DFT results

With r2SCAN, we obtain for rhombohedral barium mercury oxide BaHgO<sub>2</sub> in R-3m, rhombohedral a formation energy of -1.78 eV per atom.
Calculations on tetragonal lanthanum boride LaB<sub>2</sub> in I4/mmm, tetragonal with PBE+D3(BJ) yield a volume of 18.6 Å³ per atom.
With HSE06, we obtain for trigonal ordered CdSe<sub>0.5</sub>Te<sub>0.5</sub> in P3m1, trigonal a calculated band gap of 0.69 eV.
Calculations on In3AsSb2 in Imm2 with r2SCAN yield a volume of 32.9 Å³ per atom.
Calculations on rhombohedral Pd<sub>4</sub>Al<sub>3</sub>Sn intermetallic in R3, rhombohedral (on the lattice of Pd4Al3Ge) with SCAN yield a density of states within about 0.2 eV of the Fermi level of 0.190 states/eV per atom.
Calculations on AgHP2O6 in R32 with PBEsol yield a formation energy of -0.89 eV per atom.
With r2SCAN, we obtain for monoclinic rubidium potassium manganese oxide Rb<sub>2</sub>K<sub>2</sub>Mn<sub>3</sub>O<sub>6</sub> in C2/m, monoclinic a largest spin moment on one atom of 3.520 μB.
Calculations on monoclinic ordered In<sub>0.5</sub>Al<sub>0.5</sub>Se in Cm, monoclinic (+2% uniaxial strain along [100]) with PBE+D3(BJ) yield a volume of 23.6 Å³ per atom.
With HSEsol, we obtain for hexagonal scandium lutetium aluminum oxide ScLu<sub>2</sub>AlO<sub>6</sub> in P-6m2, hexagonal a calculated band gap of 4.63 eV.
With AM05, we obtain for monoclinic ordered MgI<sub>0.25</sub>Br<sub>1.75</sub> in Cm, monoclinic a volume of 28.1 Å³ per atom.
Calculations on In7Sb in P-6m2 with PBEsol yield a density of 7.496 g/cm³, a mean distance to the nearest neighbour of 3.274 Å, a lattice constant a of 6.561 Å, a lattice constant c of 5.499 Å and a mean distance from the Sb site to its 12 nearest neighbours of 3.308 Å.
Calculations on cubic perovskite caesium magnesium fluoride with PBE+D3(BJ) yield an electron effective mass of 0.44 electron masses.
Calculations on wurtzite aluminum monophosphide in P6<sub>3</sub>mc, hexagonal (+1% uniaxial strain along [1-100]) with PBE0 yield a calculated band gap of 3.34 eV. Experimentally, unstrained AlP (F-43m) has a band gap of 2.45 eV (300 K).
Calculations on rhombohedral divanadium trioxide (V<sub>2</sub>O<sub>3</sub>) in R-3m, rhombohedral with PET-MAD-S 1.6 (machine-learned potential) yield a volume of 18.4 Å³ per atom. When V2O3 (R-3c) is measured, the volume is 9.86 Å³/atom (diffraction).
Calculations on Si3N2O3 in Cmc21 with SCAN (remark: doubtful) yield a hole mass (harmonic mean over directions) of 1.579 m_e.
Calculations on a sheet of gallium monoselenide (GaSe) (+0.5% uniaxial strain along a shortest lattice vector) with PBE yield a lowest optical phonon at the zone centre (negative if imaginary) of 55.48 cm⁻¹.
Calculations on rhombohedral barium titanium hafnium oxide BaTi<sub>2</sub>HfO<sub>6</sub> in R32, rhombohedral (at 9 GPa) with r2SCAN yield a density of states within about 0.2 eV of the Fermi level of 0.304 states/eV per atom, a spin polarisation near the Fermi level of 71.88 % and a largest spin moment on one atom of 0.763 μB.
With PBE, we obtain for Ta2Mo2Se5Te3 in P3m1 a magnetic moment of 0.00 μB per atom.
Calculations on monoclinic calcium gallium arsenide CaGa<sub>2</sub>As<sub>2</sub> in P2<sub>1</sub>/c, monoclinic with PET-OMat-S (machine-learned potential) yield a formation energy of -0.55 eV per atom.
With PBE, we obtain for rhombohedral Cd₂AlNbS₆ in R3 (biaxial ε∥ = +1.5%, (11-20) plane) (remark: doubtful) a hole mass (harmonic mean over directions) of 0.411 m_e.
With PBE+SOC, we obtain for cubic LiIrAl<sub>2</sub> intermetallic in Fm-3m, cubic (on the lattice of LiIrGa2) a density of states within about 0.2 eV of the Fermi level of 0.400 states/eV per atom and a mean Fermi velocity of 7.193 10⁵ m/s.
Calculations on MgSc2V2Cd in Cmmm with MACE-MPA-0 (machine-learned potential) yield a volume of 19.6 Å³ per atom.
With PBE, we obtain for cubic tantalum(III) nitride (remark: doubtful) a bulk modulus of 332 GPa. When TaN (phase not stated) is measured, the bulk modulus is 288 GPa.
Calculations on 3C-carborundum in F-43m, cubic (-2% biaxial strain in the (001) plane) with PBE yield a volume of 10.2 Å³ per atom. In experiments on unstrained SiC (F-43m), the volume is 10.35 Å³/atom (diffraction).
With r2SCAN, we obtain for tetragonal Fe<sub>5</sub>Co<sub>3</sub>Pt<sub>2</sub> intermetallic in P4/mmm, tetragonal a magnetic moment of 2.07 μB per atom.
With PBEsol, we obtain for rhombohedral tantalum chromium carbide Ta<sub>4</sub>CrC<sub>5</sub> in R-3m, rhombohedral (-1.5% biaxial strain in the (10-10) plane) a volume of 10.3 Å³ per atom.
With MACE-MPA-0 (machine-learned potential), we obtain for orthorhombic barium strontium zirconium oxide BaSr<sub>2</sub>Zr<sub>3</sub>O<sub>9</sub> in Cmmm, orthorhombic (remark: without LO-TO splitting) a highest zone-center phonon of 781 cm⁻¹.
Calculations on Mn3Sn2Ge3As6 in I-4 with PBE yield a magnetic moment of 0.00 μB per atom.
Calculations on a 2D sheet of VWS₂Se₂ with MS2 yield a density of states within about 0.2 eV of the Fermi level of 0.522 states/eV per atom.
Calculations on trigonal Al<sub>2</sub>NP in P3m1, trigonal (+1% biaxial strain in the (0001) plane, other dimensions held) with PBEsol yield an energy relative to the unstrained cell of 2.360 meV/atom and a mean in-plane stress, positive in tension of 2.558 GPa.
Calculations on monoclinic GeSi<sub>2</sub>N<sub>4</sub> in P2<sub>1</sub>/m, monoclinic (+1.6% uniaxial strain along [001]) with GFN1-xTB (tight binding) yield a calculated smallest direct gap of 3.706 eV.
With LDA, we obtain for rhombohedral lead zirconate titanate 50/50 (Pb<sub>2</sub>ZrTiO<sub>6</sub>) in R3m, rhombohedral a calculated band gap of 2.59 eV.